DFT results

- orthorhombic Pt5IrGe3 [Amm2, No. 38]: PBEsol density of states within about 0.2 eV of the Fermi level 0.448 states/eV per atom
- rhombohedral AgPd2Sn4 [R-3m, No. 166]: HSE06 (remark: doubtful) density of states within about 0.2 eV of the Fermi level 0.300 states/eV per atom
- tetragonal CaZnBiSb [I4/mmm, No. 139], +1% biaxial strain in the (100) plane: HSE06 density of states within about 0.2 eV of the Fermi level 0.119 states/eV per atom, energy relative to the unstrained cell 1.185 meV/atom, mean in-plane stress, positive in tension 0.660 GPa
- W4IrPt3 [Fmm2], -1.6% uniaxial strain along [010]: PBEsol density of states within about 0.2 eV of the Fermi level 0.541 states/eV per atom, energy relative to the unstrained cell 7.130 meV/atom, uniaxial stress, positive in tension -9.624 GPa
- trigonal RbIrSbO6 [P312, No. 149], +1.8% shear strain between [11-20] and [0001]: PBEsol density of states within about 0.2 eV of the Fermi level 0.654 states/eV per atom, spin polarisation near the Fermi level 35.97 %, largest spin moment on one atom 0.758 μB
- orthorhombic TiVB2 [Pmc21, No. 26]: LDA density of states within about 0.2 eV of the Fermi level 0.439 states/eV per atom
- cubic Mn3Ga [Fm-3m, No. 225], at 6 GPa: LDA density of states within about 0.2 eV of the Fermi level 1.205 states/eV per atom, mean Fermi velocity 1.682 10⁵ m/s, spin polarisation near the Fermi level 76.02 %, largest spin moment on one atom 1.798 μB; vs measured: Mn3Ga (I4/mmm) at ambient pressure: ordered moment 2 μB (powder, for Mn, neutron diffraction)
- rhombohedral WTa2Si2C5 [R3m, No. 160]: SG4 density of states within about 0.2 eV of the Fermi level 0.386 states/eV per atom
- tetragonal WRu2Ni [P4/mmm, No. 123]: HSE06 density of states within about 0.2 eV of the Fermi level 0.320 states/eV per atom, mean Fermi velocity 7.615 10⁵ m/s
- D022 VPt3, +1.5% biaxial strain in the (100) plane: rMGGAC density of states within about 0.2 eV of the Fermi level 0.826 states/eV per atom, mean Fermi velocity 3.574 10⁵ m/s, spin polarisation near the Fermi level 53.12 %, largest spin moment on one atom 1.188 μB; vs measured: unstrained VPt3 (phase not stated): ordered moment 1 μB (for V, 1.7 K, atomically ordered)
- tetragonal Hf2OCl5 [I4/mmm, No. 139]: HSE06 density of states within about 0.2 eV of the Fermi level 0.246 states/eV per atom
- tetragonal FeCo5Ga2 [I4/mmm, No. 139]: LDA (VWN) density of states within about 0.2 eV of the Fermi level 0.977 states/eV per atom, spin polarisation near the Fermi level -58.04 %, largest spin moment on one atom 2.648 μB
- cubic FeH3 [Pm-3m, No. 221]: PBEsol density of states within about 0.2 eV of the Fermi level 0.445 states/eV per atom, mean Fermi velocity 3.642 10⁵ m/s, spin polarisation near the Fermi level -62.90 %, shear modulus (Hill average) 147.4 GPa, Young's modulus (Hill average) 364.2 GPa, elastic constant C11 479.7 GPa
- V3Ir3Ge2Si [P-62m], on the lattice of Nb3Ir3Ge2Si: r2SCAN-L density of states within about 0.2 eV of the Fermi level 0.522 states/eV per atom, spin polarisation near the Fermi level 23.31 %, largest spin moment on one atom 1.735 μB
- orthorhombic Hf2B3C [Imm2, No. 44], -3% uniaxial strain along [010]: LAK density of states within about 0.2 eV of the Fermi level 0.272 states/eV per atom
- rhombohedral CaRhCl6 [R-3, No. 148], +3.38% shear strain between [0001] and [11-20]: r²SCAN density of states within about 0.2 eV of the Fermi level 0.803 states/eV per atom, energy relative to the unstrained cell 1.693 meV/atom, shear stress 0.676 GPa
- tetragonal HfTiNbSn [P4mm, No. 99]: PBEsol density of states within about 0.2 eV of the Fermi level 0.709 states/eV per atom, mean Fermi velocity 3.727 10⁵ m/s
- monoclinic LaYAg3Zn [Cm, No. 8], +2% biaxial strain in the (100) plane: MGGAC density of states within about 0.2 eV of the Fermi level 0.757 states/eV per atom
- tetragonal Ti2MnIr2PdAl2 [P-4m2, No. 115], +2.4% biaxial strain in the (001) plane: r2SCAN+rVV10 density of states within about 0.2 eV of the Fermi level 0.324 states/eV per atom
- tetragonal CoSe [I4/m, No. 87]: vdW-DF3-opt2 density of states within about 0.2 eV of the Fermi level 0.781 states/eV per atom
- B19 VPt [Pmma, No. 51], +3.6% uniaxial strain along [100], other dimensions held: r²SCAN (remark: doubtful: the average over energy may be far from the value at the Fermi level itself, and can even change the other way) density of states within about 0.2 eV of the Fermi level 1.027 states/eV per atom
- rhombohedral Fe3AlN4 [R3m, No. 160]: PBEsol density of states within about 0.2 eV of the Fermi level 0.691 states/eV per atom, spin polarisation near the Fermi level -3.98 %, largest spin moment on one atom 0.129 μB
- tetragonal La2Pt2CuAuZn4 [P-4m2, No. 115], +2.25% uniaxial strain along [110]: WC density of states within about 0.2 eV of the Fermi level 0.560 states/eV per atom
- ZrPd6Bi [P4/mmm]: HSE06 density of states within about 0.2 eV of the Fermi level 0.325 states/eV per atom
- rhombohedral CdGeN2 [R-3m, No. 166]: PBEsol density of states within about 0.2 eV of the Fermi level 0.176 states/eV per atom, mean Fermi velocity 2.656 10⁵ m/s, elastic constant C11 97.14 GPa, elastic constant C12 51.19 GPa, elastic constant C13 69.75 GPa, elastic constant C33 243.2 GPa
- tetragonal Ni2Ag3 [I4/mmm, No. 139]: r²SCAN density of states within about 0.2 eV of the Fermi level 0.638 states/eV per atom, spin polarisation near the Fermi level -57.14 %, shear modulus (Hill average) 33.25 GPa, Young's modulus (Hill average) 91.76 GPa, largest spin moment on one atom 0.666 μB, Poisson's ratio (Hill average) 0.380
- tetragonal KCu4S3 [P4/mmm, No. 123], +2% biaxial strain in the (001) plane, other dimensions held: HSE06 (remark: doubtful: the k-mesh, or the interpolation on it, may be too coarse) density of states within about 0.2 eV of the Fermi level 0.363 states/eV per atom, energy relative to the unstrained cell 4.299 meV/atom, mean in-plane stress, positive in tension 1.484 GPa
- tetragonal Ba2Pb2As2O [I4/mmm, No. 139], on the lattice of Ba2Ca2As2O: r²SCAN density of states within about 0.2 eV of the Fermi level 0.100 states/eV per atom
- Bi2O2Te [I4/mmm], +0.5% uniaxial strain along [110]: TM density of states within about 0.2 eV of the Fermi level 0.050 states/eV per atom
- tetragonal CoNi2In3 [P4/mmm, No. 123]: LDA density of states within about 0.2 eV of the Fermi level 0.617 states/eV per atom, spin polarisation near the Fermi level -7.38 %, largest spin moment on one atom 0.536 μB
- cubic TiIrCuIn [F-43m, No. 216], on the lattice of ZrIrCuIn: WC density of states within about 0.2 eV of the Fermi level 0.894 states/eV per atom, mean Fermi velocity 2.784 10⁵ m/s
- hexagonal TaMoIr6 [P-6m2, No. 187]: PBEsol density of states within about 0.2 eV of the Fermi level 0.471 states/eV per atom